First-principles data

Task: estimate the SOGGA result for Cu2Pb2PBi3 [C2].
Answer: DOS within ~0.2 eV of EF 0.304 states/eV per atom

Q: What does HISS give for NiNb [Pm-3m]?
A: The DOS within ~0.2 eV of EF is 1.238 states/eV per atom and the Fermi-surface average of vF is 3.596 10⁵ m/s.

Q: What does PET-OMat-S (machine-learned potential) give for MgCePd2P2 [P-3m1]?
A: The atomic volume is 17.8 Å³ per atom.

Task: estimate the DFT (r2SCAN) result for InGaPSb [P2221] (+3% (001) biaxial strain).
Answer: longest Sb bond length in the first coordination shell 2.787 Å and perpendicular strain ε⊥ along the (001) normal -2.942 %

Q: What does revM06 give for C7H7NO2Te4 [P21/c]?
A: The calculated band gap Eg is 2.84 eV.

Task: estimate the BLYP result for Zr4N3 [Cmmm].
Answer: DOS within ~0.2 eV of EF 0.429 states/eV per atom

Q: What does DFT (LDA) give for CH7B3O [P-1]?
A: The calculated Eg (direct) is 3.932 eV.

Task: estimate the SCAN result for GaSe2 [P1] (+1.6% uniaxial strain parallel to [100]) (remark: doubtful).
Answer: directional harmonic mean hole mass ⟨1/mh*⟩⁻¹ 1.367 m0

Task: estimate the DFT (PBEsol) result for VPt4Si5 [P3m1] (+0.8% (0001) biaxial strain).
Answer: atomic volume 16.1 Å³ per atom

Q: What does PET-MAD-S 1.6 (machine-learned potential) give for zincblende zinc selenide (input structure in space group R3m)?
A: The energy relative to the rock-salt phase is -327.7 meV/atom.

Task: estimate the LDA (VWN) result for LiNbIrGa [F-43m].
Answer: calculated Eg (direct) 1.150 eV

In experiments on unstrained InAs (F-43m), the volume is 27.79 Å³/atom (diffraction).
Task: estimate the DFT (r2SCAN) result for WZ indium arsenide (+1.6% (10-10) biaxial strain).
Answer: atomic volume 29.1 Å³ per atom

Q: What does hybrid DFT (HSE06) give for Ba2GeSe2S2 [P21/m] (at the lattice parameters of Ba2SiSe2S2)?
A: The average nearest-neighbor distance ⟨dNN⟩ is 2.506 Å and the mean bond length between the Ge site and its 4 nearest neighbours is 2.271 Å.

Task: estimate the DFT (LDA) result for Co3Pt2Fe3 [R-3m] (remark: doubtful: it includes the strain energy of another functional's geometry).
Answer: enthalpy of formation 0.14 eV per atom

Q: What does r²SCAN-L give for molybdenum disulfide [R-3m] (at the lattice parameters of NbS2)?
A: The DOS within ~0.2 eV of EF is 0.468 states/eV per atom and the Fermi-surface average of vF is 2.979 10⁵ m/s.

Task: estimate the hybrid DFT (HSE06) result for CsLi2Cl3 [P-4m2] (remark: doubtful).
Answer: directional harmonic mean hole mass ⟨1/mh*⟩⁻¹ 2.077 m0